Computed values

At the MACE-MPA-0 (machine-learned potential) level, SnSi2GeO8 [P-1] shows a cell volume per atom of 9.5 Å³ per atom.

According to PET-OMat-S (machine-learned potential), Ni2CuAl [Pmm2] has a cell volume per atom of 11.7 Å³ per atom.

At the rev-vdW-DF2 level, GeSb2Se4 [R3m] shows a cell volume per atom of 26.0 Å³ per atom.

According to DFT-PBEsol, Fe2SeTe [Pmmn] has a cell volume per atom of 16.0 Å³ per atom.

At the MACE-MPA-0 (machine-learned potential) level, PdPt3S4 [Fmmm] shows a cell volume per atom of 19.2 Å³ per atom.

According to PET-MAD-S 1.6 (machine-learned potential), SrGaAl [P-6m2] has a cell volume per atom of 26.3 Å³ per atom.

At the DFT (LDA) level, HfSi2N4 [R3m] shows a cell volume per atom of 9.9 Å³ per atom.

According to RPBE, Si5Ge2Sn3 [Cm] has a cell volume per atom of 26.1 Å³ per atom.

According to DFT-PBE, Ta2NbSi6 [C222] has a cell volume per atom of 14.7 Å³ per atom.

At the MEAM (force field) level, Fe4Co [C2/m] shows a cell volume per atom of 11.6 Å³ per atom.

At the SevenNet-l3i5 (machine-learned potential) level, Li2TaNbO6 [R3] shows a cell volume per atom of 11.0 Å³ per atom.

According to DFT-PBEsol, YSc2GaAlN5 [Cm] has a cell volume per atom of 11.1 Å³ per atom.

According to DFT-PBEsol, CdZnTe2 [P-4m2] has a cell volume per atom of 30.7 Å³ per atom.

According to DFT-PBEsol, Pt2GeSi [P21/m] has a cell volume per atom of 15.6 Å³ per atom.

According to r2SCAN+D3(BJ), CdZn3O4 [Amm2] has a cell volume per atom of 13.3 Å³ per atom.

At the DFT-PBEsol level, Si2CSn [Cm] shows a cell volume per atom of 17.6 Å³ per atom.

At the DFT-r2SCAN level, wurtzite magnesium monosulfide [P63mc] shows a cell volume per atom of 22.6 Å³ per atom. Experimentally, MgS (Fm-3m) has a volume of 17.61 Å³/atom (diffraction).

According to DFT-PBEsol, Y3In4AlN8 [C222] has a cell volume per atom of 12.8 Å³ per atom.

According to GFN1-xTB (tight binding), Ga8PAs7 [Cm] has a cell volume per atom of 23.8 Å³ per atom.

According to DFT-PBEsol, Cs2H4AsPO8 [Pm] has a cell volume per atom of 15.1 Å³ per atom.

At the SevenNet-0 (machine-learned potential) level, TiVNb2O8 [Immm] shows a cell volume per atom of 11.7 Å³ per atom.

According to PET-MAD-S 1.6 (machine-learned potential), delta-AuSn [P63/mmc] has a cell volume per atom of 23.0 Å³ per atom. When it is measured, the volume is 22.35 Å³/atom (diffraction).

According to DFT-PBEsol, Tl2PbSnTe4 [C2/m] has a cell volume per atom of 31.6 Å³ per atom.

At the DFT-PBE level, FeCoSn2 [P6/mmm] shows a cell volume per atom of 17.7 Å³ per atom.

According to PET-OMat-S (machine-learned potential), Sc4In4AlGaN10 [Pm] has a cell volume per atom of 11.7 Å³ per atom.

At the PET-OMat-S (machine-learned potential) level, Y2Sc3AlIn2N8 [Pmm2] shows a cell volume per atom of 12.4 Å³ per atom.

At the PET-OMat-S (machine-learned potential) level, CoNiGeSi [P4mm] shows a cell volume per atom of 12.3 Å³ per atom.

At the DFT-PBE level, HfTiV2Zn12 [I4/mmm] shows a cell volume per atom of 14.8 Å³ per atom.

At the DFT-PBEsol level, Ti6BGa2 [P-62m] shows a cell volume per atom of 14.9 Å³ per atom.

At the DFT-r2SCAN level, CsCl-type ruthenium monosilicide [Pm-3m] shows a cell volume per atom of 12.4 Å³ per atom.

According to DFT-PBE, Rb2Sn2O3 [R-3m] has a cell volume per atom of 24.6 Å³ per atom. Measurements on it find a volume of 23.07 Å³/atom (diffraction).

At the DFT-PBEsol level, NiFe [R-3m] shows a cell volume per atom of 10.8 Å³ per atom. When NiFe (P4/mmm) is measured, the volume is 11.49 Å³/atom (diffraction).